DFT results

Q: What does rigid-ion Morse (force field) give for ordered SrZr0.5Ti0.5O3 (#123) (at a pressure of 15 GPa)?
A: The volume is 12.3 Å³ per atom.

Q: What does PBE give for LaTe (#194)?
A: The volume is 34.8 Å³ per atom.
Experimentally, LaTe (Fm-3m) has a volume of 32.91 Å³/atom (diffraction).

Task: estimate the HSE06@PBE result for GaYSb2 (#156).
Answer: theoretical lowest direct bandgap 0.591 eV

Task: estimate the PBEsol result for ZrV4C3 (#194) (at a pressure of 5 GPa).
Answer: density of states within about 0.4 eV of the Fermi energy 0.676 states/eV per atom

Q: What does MACE-MPA-0 (machine-learned potential) give for rhombohedral perovskite GaLaO3?
A: The volume is 12.1 Å³ per atom.
As measured, GaLaO3 (R-3c) has a volume of 11.91 Å³/atom (diffraction).

Q: What does HSE06@PBE give for B3N2P (#44) ([001]–[100] shear strain: +4.5%)?
A: The theoretical band gap is 1.68 eV.

Q: What does HSE06@PBE give for monoclinic ZrO2 (-1.5% biaxial strain parallel to (010))?
A: The theoretical lowest direct bandgap is 5.612 eV.
When unstrained ZrO2 (monoclinic, P21/c) is measured, the smallest direct gap is 5.3 eV (electron energy loss spectroscopy).

Task: estimate the WC result for a nanosheet of SnTaVS6.
Answer: density of states within about 0.2 eV of the Fermi energy 0.536 states/eV per atom, electron spin polarization in an energy window around E_F 66.10 % and maximum local spin moment 0.984 μ_B

Q: What does PET-OMAD-S (machine-learned potential) give for TiW (P3m1)?
A: The E_form is 0.27 eV atom⁻¹.

Q: What does PET-OMat-S (machine-learned potential) give for PdNi3Si4 (Pm)?
A: The Voigt–Reuss–Hill shear modulus is 60.41 GPa, the polycrystalline Young's modulus (Hill) is 160.7 GPa, the ν_H is 0.330, the isotropic aggregate V_P is 6.119 km/s, the aggregate shear-wave velocity V_S is 3.080 km/s and the Debye temperature Θ_D from the average sound velocity is 438.8 K.

Q: What does r²SCAN+rVV10 give for MoSeTe (#186)?
A: The E_form is -0.50 eV atom⁻¹.

Q: What does LDA (VWN) give for Ag2Cu3NiSn2 (Pm) (+3% uniaxial strain along [001])?
A: The density of states within about 0.2 eV of the Fermi energy is 0.359 states/eV per atom.

Q: What does PBEsol give for WC-type TaC?
A: The Debye temperature Θ_D from the average sound velocity is 476.7 K.
In experiments on TaC (NaCl type, Fm-3m), the Debye temperature is 459 K (298 K, diffraction, X-ray Debye-Waller factors).

Task: estimate the AM05 result for TiCr3N2 (#44).
Answer: density of states within about 0.2 eV of the Fermi energy 0.623 states/eV per atom

Task: estimate the HSE06@PBE result for Al2PAs (P3m1) (-1.6% uniaxial strain along [0001]).
Answer: theoretical lowest direct bandgap 2.597 eV

Task: estimate the r2SCAN result for TiCu (#38).
Answer: theoretical band gap 0.00 eV

Task: estimate the LDA result for CaCu2O2 (#141) (uniaxially strained by -1.6% along [110]).
Answer: strain energy E_s 0.694 meV atom⁻¹ and longitudinal stress in uniaxial tension (+) or compression (−) -1.155 GPa

Q: What does PBE give for La4TeS3O4 (#8) (+0.5% biaxial strain parallel to (100))?
A: The unit cell dimension a is 6.014 Å, the lattice constant b is 13.66 Å, the lattice constant c is 6.091 Å, the density is 5.598 g/cm^3, the mean distance to the closest neighbouring atom is 2.357 Å and the shortest bond length from S to its first coordination sphere is 2.143 Å.

Task: estimate the WC result for KFe2BiAs (I4mm) (+1.5% biaxial strain in the (100) plane).
Answer: density of states within about 0.2 eV of the Fermi energy 0.460 states/eV per atom, electron spin polarization in an energy window around E_F 9.02 %, maximum local spin moment 2.113 μ_B and average of the two in-plane principal stresses (tension taken as positive) -0.028 GPa

Q: What does LDA give for ordered NbReS2.5Se1.5 (#156)?
A: The density of states within about 0.4 eV of the Fermi energy is 0.661 states/eV per atom.

Task: estimate the HSE06@PBE result for SnMgSTe (#160) (-1.5% biaxial strain parallel to (0001)).
Answer: theoretical band gap 0.37 eV

Q: What does vdW-DF-cx give for ZrNbCN (P4/mmm) (-1.5% uniaxial strain along [001])?
A: The softest optical mode frequency at q = 0 (negative if unstable) is 203.4 cm-1.

Task: estimate the Stillinger-Weber (force field) result for ordered Cd0.5Zn0.5S (#156) (+4.5% biaxial strain parallel to (0001)).
Answer: strain energy E_s 40.83 meV atom⁻¹ and average of the two in-plane principal stresses (tension taken as positive) 6.266 GPa

Task: estimate the PBEsol result for ReO3-type AlF3 (-2% biaxial strain parallel to (001)).
Answer: volume 11.5 Å³ per atom
In the lab, unstrained AlF3 (R-3c) shows a volume of 10.90 Å³/atom (diffraction).